ZnCN2 in I-42d, Ga_Zn, sublattice concentration 1/12 by r2SCAN meta-GGA => theoretical widest gap near the Fermi level 2.179 eV, theoretical gap between filled and empty levels 0.917 eV [lab value: undoped ZnCN2 (I-42d): band gap 4.32 eV (indirect gap)]
Rh7Pt2(0001) surface in P-31m, 19.8 Å thick layer by r2SCAN meta-GGA => density of states within about 0.2 eV of the Fermi level 1.545 states/eV per atom
Ti3NbN4 in Pm-3m, Fe_Ti, sublattice concentration 1/12 by mBEEF (remark: doubtful) => net spin moment of the cell 3.305 μB
NaAcPb2S4(100) surface in I4/mmm, 8.9 Å thick layer by DFT (PBEsol) => surface energy 0.40 J/m²
TiV2WSi8 in P2, v_V (q = 0) (10-fold site), supercell of 36 atoms by DFT (PBEsol) => density of states within about 0.4 eV of the Fermi level 0.394 states/eV per atom
TiAgZn2 in P4/mmm by r2SCAN meta-GGA => density of states within about 0.4 eV of the Fermi level 0.686 states/eV per atom
CrAl3, (0001) film, ~9 Å thick by PBEsol+DMFT => largest lasting moment of a d shell in the paramagnet 2.497 μB, largest instantaneous moment of a d shell 3.030 μB
Mg6FePd5In2 in C2/m, middle pair by DFT (PBEsol) => density of states within about 0.4 eV of the Fermi level 0.504 states/eV per atom, spin polarisation near the Fermi level -29.51 %, net spin moment of the cell 3.582 μB, largest spin moment on one atom 2.081 μB, interaction energy of the pair (negative for attraction) 0.103 eV